DFT results

With HSE, we obtain for Ag2HgSnTe4 in No. 82 a computed E_g of 0.47 eV.
Calculations on Gd3Y13O24 in No. 1 with HSE yield a computed E_g of 5.52 eV.
Calculations on Ti2GeO6 in No. 162 with B3LYP yield a computed E_g of 3.08 eV.
Calculations on Sr3Bi2Nb3O14 in P-1 with r²SCAN yield a computed E_g of 0.34 eV.
Calculations on SnNbO4 in No. 8 with HSEsol yield a computed E_g of 1.92 eV.
Calculations on LaIr2As2 in P4/nmm with r²SCAN yield a computed E_g of 0.00 eV.
Calculations on ErZnAsO in No. 129 with HSE (remark: 4f levels left out) yield a computed E_g of 1.76 eV.
Calculations on Cu2InS3 in No. 9 with r²SCAN+rVV10 yield a computed E_g of 0.00 eV.
With HSE, we obtain for AgCd2BO4 in No. 121 a computed E_g of 1.39 eV.
Calculations on Sr4SeS3 in No. 12 with an optimally tuned hybrid with spin-orbit coupling yield a computed E_g of 4.11 eV.
With HSE, we obtain for BaSiO3 in No. 15 a computed E_g of 6.28 eV.
Calculations on SnGe2O6 in No. 136 (start: HSE06) with GW (G0W0@HSE06) yield a computed E_g of 4.40 eV.
Calculations on Ba2Ag2Se3 in No. 12 with r²SCAN+rVV10 yield a computed E_g of 1.34 eV.
Calculations on Mg3Al2Se6 in No. 166 with HSE yield a computed E_g of 2.14 eV.
With HSE, we obtain for Y2W2O7 in No. 160 a computed E_g of 0.15 eV.
Calculations on RbMn6O12 in No. 2 with HSE yield a computed E_g of 1.48 eV.
Calculations on Mg3HgTe4 in No. 121 with TASK yield a computed E_g of 2.55 eV.
With DD-RSH-CAM with spin-orbit coupling, we obtain for Si2TeS2 in No. 9 a computed E_g of 2.60 eV.
Calculations on Ba2LaBiO6 in No. 12 with HSE yield a computed E_g of 3.54 eV. In the lab, Ba2LaBiO6 (C2/m) shows an optical gap of 1.77 eV (monoclinic double perovskite, powder, diffuse reflectance).
With HSE, we obtain for Te4O9 in No. 148 a computed E_g of 3.57 eV.
Calculations on Gd2Mn2Si2C in No. 12 with r²SCAN yield a computed E_g of 0.00 eV.
Calculations on Rb2Ce2S5 in Cmce with r²SCAN+rVV10 yield a computed E_g of 0.71 eV.
With HSE, we obtain for Ag2CdZn3In2S8 in No. 1 a computed E_g of 2.16 eV.
With HSE06+D3, we obtain for Sb2Se2S in R-3m a computed E_g of 0.00 eV. Measurements on Sb2Se2S (alloy, Pnma) find a band gap of 1.25 eV (nanostructure, optical absorption).
With HSE, we obtain for Cd2TeS in No. 115 a computed E_g of 1.38 eV.
Calculations on Ba3Sb2S7 in No. 15 with HSE yield a computed E_g of 2.77 eV.
With HSE, we obtain for lanarkite-type Pb2MoO5 a computed E_g of 3.78 eV. In the lab, it shows a band gap of 4.25 eV (single crystal, optical absorption edge).
Calculations on SrZn(OH)4·H2O in No. 2 with r²SCAN+rVV10 yield a computed E_g of 4.16 eV.
With HSE, we obtain for CsVN2 in Fd-3m a computed E_g of 1.26 eV.
With an optimally tuned hybrid with spin-orbit coupling, we obtain for CuZn2GaTe4 in No. 121 a computed E_g of 1.66 eV.
Calculations on Tm6Ni2Sn in No. 71 with GGA-PBEsol (remark: 4f levels left out) yield a computed E_g of 0.00 eV.
With DD-r²SCANH with spin-orbit coupling, we obtain for AgZnGaS3 in Cm a computed E_g of 2.38 eV.